Calculated properties

We ran r²SCAN+rVV10 on the (102) surface of SrIBr (strontium bromide iodide) (Pnma, no. 62) and found that its surface energy is 0.36 J/m².

When PbTl4Te3 (I4/mcm) is measured, the band gap is 0.19 eV (tetragonal, single crystal, ellipsometry / UV-vis diffuse reflectance). We ran evGW0 on PbTl4Te3 (I4/mcm, no. 140) and found that its calculated band gap is 0.59 eV.

When BaMo6O10 (Pnma) is calculated with r²SCAN+U, the formation energy is -1.93 eV per atom.

When SmCrTeO6 (P-31c) is calculated with r²SCAN+U+rVV10 (remark: 4f levels left out), the calculated least direct gap is 3.31 eV and the calculated band gap with spin-orbit coupling is 3.17 eV.

When Ru3Ba2O8 (C2/m, no. 12) is calculated with r²SCAN, the density is 6.03 g/cm³, the energy above competing phases is 67 meV/atom and the cohesive energy is 5.30 eV/atom.

We ran a search for surface states (r²SCAN) on Mg2SiO4 (Pbam) (remark: may differ on a face or cut of like energy) and found that its calculated semilocal surface band gap is 4.19 eV.

We ran r²SCAN+U on the (01-12) surface of Ni4MgO8 (R-3m, no. 166) (remark: may be polar) and found that its surface energy is 1.18 J/m².

When Ag2C3Se3 (P-1, no. 2) is calculated with r²SCAN, the density is 5.25 g/cm³, the energy above competing phases is 267 meV/atom, the cohesive energy is 4.31 eV/atom and the states at Fermi level is 0.04 per eV per atom.

We ran r²SCAN on GaFe3Si2 (P2_12_12_1, no. 19) and found that its largest atomic moment is 1.81 μB, its magnetisation is 0.74 T, its size of the spin polarisation at Fermi level is 59 % and its lead of parallel spins over the best other order is 36 meV per magnetic atom.

When InSbSe (P21/m) is calculated with r²SCAN+rVV10, the density is 5.70 g/cm³ and the cohesive energy is 3.12 eV/atom.

We ran r²SCAN on the (110) surface of Ni4CoLa (Cmmm, no. 65) (remark: on the LaNi side of (110), next to La and Ni) and found that its energy of H2S's fragments side by side in r2SCAN is -3.41 eV.

We ran r²SCAN on Zn12Ni5Sr2 (R-3m, no. 166) and found that its density is 7.19 g/cm³, its energy above competing phases is 42 meV/atom, its cohesive energy is 2.56 eV/atom and its states at Fermi level is 0.47 per eV per atom.

When the (102) surface of V8IrY7O32 (I-4, no. 82) is calculated with r²SCAN (remark: perhaps lowered by a distortion), the surface energy is 0.86 J/m².

We ran r²SCAN+rVV10 on a neutral missing tellurium atom (VTe) in CdMg2Te3 (Cc, no. 9) and found that its change of the net moment by a vacancy is 0.00 μB.

When GaTbI (P-3m1, no. 164) is calculated with r²SCAN+D4, the barrier to sliding is 0.90 meV/Å² and the barrier to sliding, at the harder gap if there are two is 0.90 meV/Å².

When Zn7Cd8HfSi16P32 (I-4, no. 82) is calculated with r²SCAN, the density is 3.82 g/cm³ and the cohesive energy is 3.57 eV/atom.

When the (0001) surface of Bi2SiTe4 (R-3m, no. 166) is calculated with r²SCAN+rVV10, the surface energy is 0.16 J/m².

When the (001) surface of Ti5Te (C2/m, no. 12) is calculated with r²SCAN, the work function is 3.73 eV.

When Ru2BaO6 (P-31m, no. 162) is calculated with r²SCAN, the shear modulus is 38 GPa and the Young's modulus is 100 GPa.

When the (100) surface of Zn3TeSe2 (Imm2, no. 44) is calculated with r²SCAN+rVV10, the ionization energy is 5.75 eV.

When the (10-10) surface of BaAg2Al3 (P6/mmm) is calculated with r²SCAN, the adsorption energy of O by r2SCAN is -2.141 eV.

We ran r²SCAN on Zn4TeSe3 (R3m) and found that its calculated band gap is 1.01 eV.

We ran r²SCAN on CeRhCd (Cmcm) and found that its calculated band gap is 0.00 eV.

When Tb2SiO4Se (Pbcm) is calculated with r²SCAN, the electronic permittivity by r2SCAN is 4.80.